Computed values

We ran MACE-MPA-0 (machine-learned potential) on In2 La3 Si1 in #164 (remark: without LO-TO splitting) and found that its highest optical phonon frequency at Γ is 203 1/cm.

When Ti3CuAl2 in P4/mmm is calculated with EAM (force field) (remark: without LO-TO splitting), the highest optical phonon frequency at Γ is 287 1/cm.

When CuS (copper(II) sulfide) in #216 is calculated with DFT-PBEsol (remark: without LO-TO splitting), the highest optical phonon frequency at Γ is 288 1/cm. In the lab, CuS (hexagonal, P63/mmc) shows a highest zone-centre phonon of 474 cm⁻¹ (film, Raman spectroscopy).

When N2 Zr3 in #166 (keeping the Ti$_3$N$_2$ lattice) is calculated with DFT-r2SCAN (remark: without LO-TO splitting), the highest optical phonon frequency at Γ is 724 1/cm.

We ran MACE-MPA-0 (machine-learned potential) on Cs1 Li2 Rb1 S4 Sn2 in #8 (remark: without LO-TO splitting) and found that its highest optical phonon frequency at Γ is 401 1/cm.

When Bi$_2$O$_2$S (bismuth oxysulfide) in #164 (-2% (0001) biaxial strain) is calculated with DFT-r2SCAN (remark: without LO-TO splitting), the highest optical phonon frequency at Γ is 388 1/cm.

When B1 F4 H3 O1 in #2 (pressure: 1.5 GPa) is calculated with PET-OMAD-S+D3(BJ) (machine-learned potential) (remark: without LO-TO splitting), the highest optical phonon frequency at Γ is 3103 1/cm.

We ran DFT-r2SCAN on Cd2 Mn1 Se3 in #186 (remark: not the ground state; without LO-TO splitting) and found that its highest optical phonon frequency at Γ is 234 1/cm.